With PBEsol+D3(BJ), we obtain for trigonal H2CdO2 (P-3m1) (ε_biax = -2.4% in the (0001) plane, all other strains zero) a computed electronic band gap of 1.61 eV. Measurements on H2CdO2 (P-3m1) find a band gap of 4.45 eV (nanostructure, 40 nm, optical absorption).
Calculations on trigonal CaBe2CS (P3m1) ((0001) biaxial strain, ε = +3.6%) with revPBE (remark: without LO-TO splitting) yield a highest phonon wavenumber at q = 0 (without LO–TO splitting) of 839 cm^-1.
Calculations on monoclinic Sc4TiN4P (Cm) ((100) biaxial strain, ε = -4.5%) with PBEsol yield a unit-cell parameter a of 10.92 Å, a lattice parameter b of 3.040 Å, a unit-cell parameter c of 7.765 Å, a ρ_calc of 4.620 g/cm3, a mean nearest-neighbour (NN) spacing of 2.156 Å and a d_min(Sc–first shell) of 2.095 Å.
Calculations on NdSn2Pb (P4/mmm) with PBE (remark: doubtful) yield an average Fermi velocity of 1.828 10⁵ m/s.
Calculations on Cd3Zn3S5Se (Pmm2) with SevenNet-0 (machine-learned potential) yield a ΔE_f of -0.48 eV/atom.
Calculations on orthorhombic SnCSi2O8 (Imm2) (external pressure of 5 GPa) with PBEsol yield a conduction-band effective mass of 0.40 mₑ.
With PET-OMat-S+D3(BJ) (machine-learned potential), we obtain for NbOCl3 (P-421m) (+1.2% uniaxial strain along [100]) an energy relative to the unstrained structure of 0.116 meV atom⁻¹ and a uniaxial normal stress (compression negative) of 0.121 GPa.
With LDA, we obtain for rhombohedral MgAl (R-3m) an electronic DOS in a window of about ±0.2 eV centered on the Fermi energy of 0.415 states/eV per atom and an average Fermi velocity of 11.84 10⁵ m/s.
Calculations on SrPbTi2O6 (I4mm) with rSCAN (remark: doubtful) yield a conduction-band effective mass of 0.77 mₑ.
With r2SCAN, we obtain for hexagonal Ti4TeS3 (P-6m2) (+3% [1-100]/[11-20] shear strain) an electronic DOS in a window of about ±0.2 eV centered on the Fermi energy of 0.609 states/eV per atom, an energy relative to the unstrained structure of 2.719 meV atom⁻¹ and a τ of 1.765 GPa.
Calculations on monoclinic Y2GeSnO7 (Cm) (ε_biax = -2.25% in the (010) plane, all other strains zero) with optB88-vdW (remark: doubtful) yield a hole effective mass m_h* harmonically averaged over directions of 3.089 mₑ.
Calculations on monoclinic MgZnW2O8 (P2) (ε_[001] = -1.2%, uniaxial) with HSE06@PBE yield a computed electronic band gap of 4.96 eV.
With r2SCAN, we obtain for trigonal NaLiSn4O6 (P-3m1) (at the lattice parameters of NaLiTi4O6) (remark: doubtful) an electronic DOS in a window of about ±0.4 eV centered on the Fermi energy of 0.267 states/eV per atom.
With PBEsol, we obtain for wurtzite MgTe (P6_3mc) ((10-10) biaxial strain, ε = -1.5%) a hole effective mass m_h* harmonically averaged over directions of 0.442 mₑ.
Calculations on hexagonal WMoSe2Te2 (P-6m2) with rev-vdW-DF2 (remark: doubtful) yield a conduction-band effective mass of 0.47 mₑ.
Calculations on trigonal InGaN2 (P3m1) with LDA yield a ρ_calc of 6.778 g/cm3, a mean nearest-neighbour (NN) spacing of 1.991 Å, a unit-cell parameter a of 3.320 Å, a unit-cell parameter c of 10.91 Å and an average of the 4 shortest interatomic distances from the Ga site of 1.982 Å.